At the r2SCAN+U level, Cr2SnTeO8 (Cmmm) shows a calculated band gap of 1.44 eV.
According to DFT-r2SCAN, Y8RhPd8Bi7 (F-43m) has a calculated band gap of 0.00 eV.
At the r2SCANh level, arsenopyrite-type RuSbTe (P21/c) shows a calculated band gap of 1.15 eV. In the lab, RuSbTe (P21/c) shows a band gap of 0.5 eV.
According to DFT-r2SCAN, epsilon1-copper germanide has a calculated band gap of 0.00 eV.
At the DFT-HSE06 level, Zn3Al2S6 (C2) shows a calculated band gap of 3.73 eV.
At the r2SCAN+U+rVV10 level, Cu(OTf)2 (P-1) shows a calculated band gap of 2.35 eV.
According to DFT-HSE06, wurtzite-derived Zn2PN3 has a calculated band gap of 4.23 eV. As measured, Zn2PN3 (Cmc21) has an optical gap of 3.7 eV (at an unstated temperature, by diffuse reflectance spectroscopy, on a powder).
According to DFT-HSE06, Zr3WN6 (Cmc21) has a calculated band gap of 2.57 eV.
At the DFT-HSE06 level, Sr15ZnSn16O48 (I-42m) shows a calculated band gap of 3.47 eV.
At the G0W0 with spin-orbit coupling level, KAg2NbSe4 (Ama2) shows a calculated band gap of 2.47 eV.
According to DFT-HSE06, Sr3Mn2O6 (I4/mmm) has a calculated band gap of 2.56 eV.
According to DFT-r2SCAN, CdAsP (Pna21) has a calculated band gap of 1.43 eV.
According to DD-r2SCANH with spin-orbit coupling, Ag2In2GeS6 (Cc) has a calculated band gap of 2.45 eV. Experimentally, it has an optical gap of 2.0 eV (single crystal, 200 K).
According to DFT-r2SCAN, Ti4BN3 (Pm-3m) has a calculated band gap of 0.00 eV.
According to DFT-HSE06, double perovskite Ba2MgTeO6 has a calculated band gap of 3.94 eV.
At the G0W0 with spin-orbit coupling level, Cs2SiS3 (C2/m) shows a calculated band gap of 5.27 eV.
According to DFT-HSE06, orthorhombic bismuth metasilicate (Cmc21) has a calculated band gap of 4.02 eV.
At the DFT-HSE06 level, CdSc2Se4 (Fd-3m) shows a calculated band gap of 1.36 eV.
According to HSEsol, La2Ta2(TeO4)(PO4)4(SO4) (P1) has a calculated band gap of 4.07 eV.
At the r2SCAN+rVV10 level, HfNb2C3 (P-3m1) shows a calculated band gap of 0.00 eV.
At the DFT-r2SCAN level, YOs2Si2 (I4/mmm) shows a calculated band gap of 0.00 eV.
According to HSEsol, Lu3SbO7 (Cmcm) has a calculated band gap of 4.75 eV.
According to r2SCAN+rVV10, Fe3Ni2N (P4132) has a calculated band gap of 0.00 eV.
At the DFT-r2SCAN level, BiGaO3 (R3c) shows a calculated band gap of 3.58 eV.
At the r2SCANh level, Rb16Li8TlAl7H48 (C2/m) shows a calculated band gap of 2.89 eV.
According to DFT-r2SCAN, Fe13Ge2 (C2/m) has a calculated band gap of 0.00 eV.
At the r2SCAN+U level, Cu2MgGeO4 (Pmn21) (non-spin-polarized) shows a calculated band gap of 0.52 eV.
At the G0W0 with spin-orbit coupling level, K2AgTaS4 (Fddd) shows a calculated band gap of 4.08 eV.
At the DFT-HSE06 level, SnSeS (P21/c) shows a calculated band gap of 2.25 eV. As measured, SnSeS (alloy, P-3m1) has a band gap of 1.59 eV (nanostructure, diffuse reflectance).
According to DFT-HSE06, CoNbO4 (C2/m) has a calculated band gap of 3.36 eV.
At the HSEsol level, CaSb2Te4 (R-3m) shows a calculated band gap of 0.77 eV.
At the G0W0 with spin-orbit coupling level, InSbS2 (P21/m) shows a calculated band gap of 0.79 eV.